Calculated properties

Ba3YWAs5 (P-1, #2) was studied in DFT (r2SCAN), where its density equals 5.47 g/cm^3, its formation energy ΔEcp relative to the most competing phases equals 92 meV atom⁻¹ and its cohesive energy per atom equals 4.37 eV/atom.
Within HSE06+D3, zinc-blende magnesium telluride is found to have a calculated minimum vertical gap between the valence and conduction bands of 3.52 eV and a density of 3.93 g/cm^3. When it is measured, the band gap is 3.6 eV. When MgTe (wurtzite, P63mc) is measured, the density is 3.85 g/cm³.
Within r2SCAN+rVV10, Zr2SnS6 (P63/mmc, #194) is found to have a V/N of 23.5 A^3/atom.
Within r2SCAN+rVV10, MgCrAs (P4/nmm) is found to have a bulk modulus of 77 GPa.
CsMg(BF4)3 (R-3) (species: BF3) was studied in DFT (r2SCAN), where its energy to give off solid BF3 equals 0.35 eV per formula unit of BF₃ and its weight fraction released as BF3 in the first step equals 32.5 %.
V2Au3P3 (C2/m, #12) was studied in r2SCAN+rVV10, where its E_f equals -0.43 eV/atom.
ZnCo4Fe6GeO16 (Cm, #8) was studied in r2SCAN+U, where its density equals 5.34 g/cm^3 and its formation energy ΔEcp relative to the most competing phases equals 33 meV atom⁻¹.
ThTe2I2(11-2) (C2/m, #12) was studied in r2SCAN+rVV10, where its surface energy per unit area equals 0.23 J/m².